Computed values

According to GGA-PBEsol, Fe2CoAl (space group P4/mmm) has a lowest optical phonon at the zone centre (negative if imaginary) of 147.6 cm⁻¹. According to RPBE, a neutral Se antisite on the Te site in Hf₂SSe₂Te (space group P3m1) (24-atom host supercell) (remark: doubtful) has a density of states within about 0.4 eV of the Fermi level of 0.112 states/eV per atom. According to GGA-PBEsol, Zn-site Cu (site 1 of 4) in MgZn₂O₃ (space group P3m1) (1-in-12 replacement) has a calculated widest gap near the Fermi level of 0.497 eV and a calculated gap between filled and empty levels of 0.000 eV. In experiments on MgZn2O3 (alloy, P63mc), the band gap is 3.99 eV (film, optical transmission). According to revTPSS, a (11-20) slab of Al₄PAs₂Sb (space group R3m) (10.2 Å thick layer) has an ionization potential of 5.07 eV. According to LDA, zinc-blende SnC (space group F-43m) has a Poisson's ratio (Hill average) of 0.236, a longitudinal speed of sound in a polycrystal of 6.183 km/s, a transverse speed of sound in a polycrystal of 3.635 km/s and an elastic Debye temperature of 479.8 K. At the LDA level, a neutral S vacancy (site 3 of 4) in NbW2MoS8 (space group P-6m2) (36-atom cell, from the pure elements) (remark: doubtful: it includes the strain energy of another functional's geometry) shows a defect formation energy of 3.89 eV. According to AM05, BaSrZrTiO₆ (space group Pm) has an energy of formation of -3.33 eV per atom. According to LDA, PbSiCSn (space group Cm) has an energy of formation of 0.56 eV per atom. According to HSE, GaBP₂ (space group P-4m2) has a calculated band gap of 1.10 eV. At the PBE+D3(BJ) level, Ba₂HfZrO₆ (space group P4/mmm) shows a shear modulus (Hill average) of 99.16 GPa, a Young's modulus (Hill average) of 246.1 GPa, an elastic constant C11 of 285.9 GPa, an elastic constant C12 of 109.6 GPa, an elastic constant C13 of 79.40 GPa and an elastic constant C33 of 316.5 GPa. According to GGA-PBE, the (001) surface of W5Mo2 (space group C2/m) (15.8 Å film) has a mean distance to the nearest neighbour of 2.673 Å, a distance between the film's outermost nuclei of 14.62 Å and a shortest distance between two atoms of 2.584 Å. According to SevenNet-l3i5 (machine-learned potential), a neutral Pd antisite on the Si site (next to 4 Pd and 5 Pt) in PtPdSi (space group Amm2) (36-atom cell, chemical potentials of the pure elements) has a defect formation energy of 1.79 eV. According to PBE+D3(BJ), a 2D slab of ZnPS₃ (space group C2/m) (2 ML) has an ionization potential of 6.01 eV. According to GGA-PBEsol, a neutral vacancy on the Al sublattice in B2 ruthenium aluminide (space group Pm-3m) (32-atom host supercell) has a mean outward shift of the defect site's first shell of neighbours of -0.071 Å and a largest shift of a host atom of 0.071 Å. At the r²SCAN level, LaScAl₂O₆ (space group Imm2) shows a lattice constant a of 5.300 Å, a lattice constant b of 7.413 Å and a lattice constant c of 5.227 Å. At the r²SCAN level, a (11-20) slab of CuZnSe₂ (space group R3m) (3.9 Å thick layer) shows a density of states within about 0.2 eV of the Fermi level of 0.797 states/eV per atom. At the GGA-PBEsol level, Zr₃C₂ (space group R-3c) shows an energy of formation of -0.70 eV per atom. At the revPBE level, CsCl-type LiPd (space group Pm-3m) shows a volume of 13.9 Å³ per atom. Experiment gives it a volume of 13.31 Å³/atom (diffraction). At the SCAN level, NaCl-type cesium iodide (remark: doubtful: it includes the strain energy of another functional's geometry) shows an energy of formation of -1.87 eV per atom. As measured, CsI (Pm-3m) has a formation enthalpy of -342 kJ/mol (298 K). According to GGA-PBEsol, Zn₃STe₂ (space group I-4m2) has a hole mass (harmonic mean over directions) of 0.195 m_e. According to WC, a (001) slab of Fe₂Pt₃Ni (space group P2/m) (13.2 Å thick layer) (remark: doubtful: it includes the strain energy of another functional's geometry) has a surface energy of 2.12 J/m². According to rev-vdW-DF2, W₃MoS₄Se₄ (space group Pm) has a volume of 19.3 Å³ per atom. According to PBE0@PBE, a 2D slab of In₁₂TeSe₁₀S has a calculated band gap of 3.14 eV. At the HSE level, a 2D slab of InGaTe₂ (space group Pm) (2 ML) shows an electron affinity of 3.83 eV. According to PBE+D3(BJ), InGaSe2 (space group P-3m1) has a lattice constant a of 3.892 Å and a lattice constant c of 16.51 Å. At the SCAN level, the (110) surface of chalcopyrite CuAlS2 (space group I-42d) (9.4 Å film) (remark: doubtful: it includes the strain energy of another functional's geometry) shows a surface energy of 0.65 J/m². According to GGA-PBEsol, a neutral vacancy on the Zn sublattice in ZnCdTe₂ (space group I-42d) (32-atom host supercell) has a mean outward shift of the defect site's first shell of neighbours of -0.189 Å and a largest shift of a host atom of 0.190 Å. According to PBE+D3(BJ), a neutral F vacancy in KAuF4 (space group I4/mcm) (24-atom cell) has a calculated widest gap near the Fermi level of 2.242 eV and a calculated gap between filled and empty levels of 0.707 eV. At the GGA-PBE level, a (010) slab of ScMnAu₄ (space group C2/m) (3.6 Å thick layer) shows a net moment of 0.75 μB per atom. According to PET-OMat-S (machine-learned potential), SnSi₇ (space group P-43m) has a highest zone-centre vibration of the computed cell of 474.1 cm⁻¹ and an energy of mixing from Si and Sn in the Fd-3m structure of 78.12 meV/atom. At the GGA-PBEsol level, a (11-20) slab of ScGaMgO₄ (space group R3m) (8.3 Å thick layer) shows an ionization potential of 5.69 eV. At the PET-MAD-S 1.6 (machine-learned potential) level, KAgAlF₅ (space group Pmmm) shows a highest zone-centre vibration of the computed cell of 648.0 cm⁻¹.